Simulation summary

tungsten diselenide, sheet / DFT (r2SCAN) / CBM depth below vacuum: 3.7 eV
PdCu₅ (space group C2/m), (010)-plane biaxial strain: +1.6%, cell clamped out of plane / PBE+SOC / density of electronic states g(E) within roughly 0.2 eV on either side of the Fermi level: 0.329 states/eV per atom
HfZr3S8 (space group Pmmm) / DFT-PBE / volume: 20 A^3/atom
Ge₂NBr, sheet / HSE06@PBE / calculated lowest direct band-gap energy E_dir: 1.687 eV
GaAlNAs (space group P3m1) / DFT (r2SCAN) / density of electronic states g(E) within roughly 0.4 eV on either side of the Fermi level: 0.087 states/eV per atom
TiCoAgAl (space group P4mm), -3.6% (001) biaxial strain / SCAN / volume: 14 A^3/atom
CrB-type YGe (space group Cmcm) / DFT (LDA) / mass density: 6.264 g/cm^3 / mean nearest-neighbour distance: 2.770 Å / lattice constant a: 4.205 Å / lattice parameter b: 10.52 Å / length of lattice vector c: 3.873 Å / average nearest-neighbor distance at the 15-coordinate Y site: 3.360 Å; vs experiment: a = 4.262, b = 10.694, c = 3.941 Å (powder, diffraction, on the paper's own axes)
InGaO2, sheet / HSE06@PBE (remark: doubtful) / E_vac − E_VBM: 6.9 eV
cesium peroxide (space group Immm), uniaxially strained by +2% along [001] / PET-OMat-S (machine-learned potential) / volume: 28 A^3/atom; vs experiment: unstrained CsO (Immm): volume = 26.11 Å³/atom (diffraction)
TiPt₂NiSi₄ (space group Pm), +1.6% (010) biaxial strain / PET-OMat-S (machine-learned potential) / volume: 15 A^3/atom
TaNbO₅ (space group Pm), uniaxially strained by -1% along [001] / DFT-PBE / calculated lowest direct band-gap energy E_dir: 2.772 eV
HfVSe₂Te₂, sheet, in the unit cell of HfTaSe₂Te₂ / DFT-PBEsol (remark: doubtful) / E_vac − EF: 5.1 eV
silicon diselenide (space group I4̄2d) / HSE06@PBE / calculated lowest direct band-gap energy E_dir: 3.224 eV
SnZnO₂ (space group P2₁/m) / PBE+D3(BJ) / lattice constant a: 4.809 Å / lattice parameter b: 3.436 Å / length of lattice vector c: 7.395 Å / mass density: 5.959 g/cm^3 / mean nearest-neighbour distance: 2.050 Å / β (conventional cell): 99.81 deg
Pb₂Sc₂Se₅ (space group P3̄m1), 43% unlike-species pairs, P3̄m1 ordering / rev-vdW-DF2 (remark: doubtful) / density of electronic states g(E) within roughly 0.4 eV on either side of the Fermi level: 0.201 states/eV per atom
RbNaO (space group P4/nmm), at 6 GPa / WC / calculated lowest direct band-gap energy E_dir: 1.772 eV
alpha-Sn (space group Fd-3m) / PBE+D3(BJ) / volume: 36 A^3/atom; vs experiment: volume = 34.19 Å³/atom (diffraction)
Pb₃ZrSn₂O₉ (space group P4/mmm) / DFT (r2SCAN) / mass density: 8.730 g/cm^3 / mean nearest-neighbour distance: 2.212 Å / lattice constant a: 4.118 Å / length of lattice vector c: 12.28 Å / average nearest-neighbor distance at the 6-coordinate Sn site: 2.048 Å
thortveitite-type yttrium pyrosilicate / DFT-PBE / CBM effective mass: 0.52 mₑ
cubic BTO / DFT-PBE / CBM effective mass: 0.60 mₑ; vs experiment: BaTiO3 (P4mm): electron mass = 6.5 m_e (n-type)
GaAlAsSb (space group R3m), +3% (0001) biaxial strain / DFT-PBEsol / relative change in the (0001) interplanar spacing: -1.449 %
TiAgAl₂ (space group Fm3̄m) / DFT-PBE / K0: 95 GPa
rock-salt lithium bromide, under +1.8% shear between [001] and [110] / DFT-PBEsol (remark: without LO-TO splitting) / maximum zone-center phonon frequency (no LO-TO splitting): 180 cm^-1; vs experiment: LiBr (Fm-3m): highest zone-centre phonon = 171 cm⁻¹ (film, 295 K, far-infrared transmission minimum)
MnCoNiGe (space group F4̄3m) / DFT-PBE / volume: 12 A^3/atom
Sr₂TiFeO₆ (space group Fm3̄m) / MACE-MPA-0 (machine-learned potential) / volume: 12 A^3/atom
MgCd₂SnO₄ (space group Amm2) / DFT-PBE / formation energy: -1.3 eV atom⁻¹
SnHgS₂ (space group R3̄m) / SCAN / calculated energy band gap: 0.0 eV
Mg3Co2Ga (space group Fd-3m) / DFT-PBE / formation energy: -0.1 eV atom⁻¹
SnBiSbTe4, sheet / DFT-PBE / CBM depth below vacuum: 4.4 eV
defect chalcopyrite cadmium gallium telluride (space group I4̄), (100)-plane biaxial strain: +2%, cell clamped out of plane / HSE06@PBE / calculated energy band gap: 1.7 eV
In2GeSiO7 (space group Cm) / DFT-PBEsol / isotropic shear modulus μ (Hill approximation): 50.94 GPa / VRH-averaged elastic modulus E: 135.2 GPa / Hill-averaged Poisson ratio: 0.327 / vL (polycrystal): 6.074 km s⁻¹ / transverse sound velocity vt of the polycrystalline aggregate: 3.082 km s⁻¹
FeCoF₄ (space group Cmmm), uniaxially strained by -2.4% along [010], zero transverse strain / vdW-DF-C09 / net magnetization: 0.2 μ_B/atom